Computed values

| Compound | Space group | Theory | K0 [GPa] | observed |
|---|---|---|---|---|
| MgO | Fm3̄m | r2SCAN+rVV10 | 170 | bulk modulus = 160 GPa (NaCl-type cubic, powder, 300 K, synchrotron XRD in diamond-anvil cell) |
| BaZr₂F₁₀ | C2/c | r2SCAN | 39 | - |